PBE0 predicts that pyrite-type platinum diarsenide has a unit-cell parameter a of 5.978 Å. Measurements on it find a = 5.94 Å (sperrylite, pyrite type, X-ray diffraction).

r²SCAN gives hcp technetium a unit-cell parameter a of 2.736 Å and a lattice parameter c of 4.380 Å. As measured, it has a = 2.74, c = 4.4 Å (cph).

PBE+D3 gives CeNiC2 [Amm2] a unit-cell parameter a of 3.779 Å, a unit-cell parameter b of 4.512 Å and a lattice parameter c of 5.958 Å. As measured, it has a = 3.876, b = 4.548, c = 6.161 Å (orthorhombic CeNiC2 type, 300 K, neutron powder diffraction, on the paper's own axes).

GGA-PBEsol predicts that K4Ge(P2S6)2 [C2/c] has a unit-cell parameter a of 12.007 Å, a unit-cell parameter b of 7.870 Å, a lattice parameter c of 23.163 Å and a β of 99.94 deg.

GGA-PBEsol predicts that Heusler Mn2VAl [Fm-3m] has a unit-cell parameter a of 5.743 Å. In experiments on it, a = 5.875 Å (L21).

r2SCAN0 gives spinel Yb2CdS4 a unit-cell parameter a of 11.093 Å. Experiment gives Yb2CdS4 (Fd-3m) a = 11.068 Å (spinel).

r²SCAN gives Nd3Ga3Ge2O10S3 [P-62c, no. 190] a unit-cell parameter a of 10.071 Å and a lattice parameter c of 7.360 Å. Experiment gives it a = 10.016, c = 7.337 Å (hexagonal, single crystal).

HSE06 predicts that LaSbS2Br2 [P21/c] has a unit-cell parameter a of 8.763 Å, a unit-cell parameter b of 9.228 Å, a lattice parameter c of 18.556 Å and a β of 103.15 deg.

LDA predicts that LaIn3 [Pm-3m] has a unit-cell parameter a of 4.656 Å. Experimentally, it has a = 4.739 Å.

vdW-DF3-opt2 gives Na2O [Fm-3m] a unit-cell parameter a of 5.528 Å. In experiments on it, a = 5.55 Å (fluorite, X-ray diffraction).

rVV10 predicts that Sr2SnS3F2 [Pnma, no. 62] has a unit-cell parameter a of 5.988 Å, a unit-cell parameter b of 19.073 Å and a lattice parameter c of 5.966 Å. When it is measured, a = 5.936, b = 18.842, c = 5.949 Å (diffraction, on the paper's own axes).

r2SCAN+D3 predicts that lacunar spinel AlV4S8 [F-43m, no. 216] has a unit-cell parameter a of 9.633 Å. In experiments on it, a = 9.656 Å (X-ray powder diffraction).

HSE06 predicts that beta-GaS [P63/mmc] has a unit-cell parameter a of 3.599 Å and a lattice parameter c of 17.284 Å. In experiments on it, a = 3.57, c = 15.4 Å (hexagonal).

revPBE predicts that α-K2Hg3Sn2S8 has a unit-cell parameter a of 20.540 Å, a unit-cell parameter b of 10.242 Å and a lattice parameter c of 9.328 Å. Experimentally, it has a = 19.563, b = 9.853, c = 8.467 Å (single crystal, single-crystal X-ray diffraction, on the paper's own axes).

rev-vdW-DF2 predicts that BiVO2(SeO3)2 [P21/c, no. 14] has a unit-cell parameter a of 6.811 Å, a unit-cell parameter b of 7.171 Å, a lattice parameter c of 27.204 Å and a β of 90.39 deg.

rVV10 gives chalcopyrite CuAlSe2 [I-42d] a unit-cell parameter a of 5.686 Å and a lattice parameter c of 11.216 Å. In the lab, it shows a = 5.606, c = 10.9 Å (powder).

r2SCAN+D3 predicts that Na2In2SiS6 [Cc, no. 9] has a unit-cell parameter a of 12.014 Å, a unit-cell parameter b of 7.736 Å, a lattice parameter c of 12.205 Å and a β of 108.67 deg.

vdW-DF2 gives B2 YMg a unit-cell parameter a of 3.822 Å. Measurements on YMg (Pm-3m) find a = 3.796 Å (experiment quoted from Pearson's Handbook).

GGA-PBEsol gives BaCuSeF [P4/nmm] a unit-cell parameter a of 4.168 Å and a lattice parameter c of 9.037 Å. Measurements on it find a = 4.239, c = 9.122 Å.

SCAN gives alpha-aluminum hydride a unit-cell parameter a of 4.415 Å and a lattice parameter c of 11.728 Å. Experiment gives it a = 4.449, c = 11.804 Å (powder).

r2SCAN+D3 gives 1T-CrTe2 [P-3m1] (remark: D3 may have made this false) a unit-cell parameter a of 3.827 Å and a lattice parameter c of 6.080 Å. Measurements on CrTe2 (P-3m1) find a = 3.788, c = 6.103 Å (powder X-ray diffraction).

r²SCAN gives brannerite-type magnesium metavanadate a unit-cell parameter a of 9.322 Å, a unit-cell parameter b of 3.459 Å, a lattice parameter c of 6.748 Å and a β of 112.44 deg. When it is measured, a = 9.279, b = 3.502, c = 6.731 Å (powder, X-ray diffraction, on the paper's own axes).

optB86b-vdW gives gadolinium scandate [Pnma, no. 62] a unit-cell parameter a of 5.751 Å, a unit-cell parameter b of 7.934 Å and a lattice parameter c of 5.476 Å. Experimentally, GdScO3 (Pnma) has a = 5.742, b = 7.926, c = 5.482 Å (diffraction, on the paper's own axes).

PBE0 gives zircon-type ytterbium orthovanadate a unit-cell parameter a of 7.052 Å and a lattice parameter c of 6.224 Å. Experimentally, it has a = 7.034, c = 6.243 Å (tetragonal).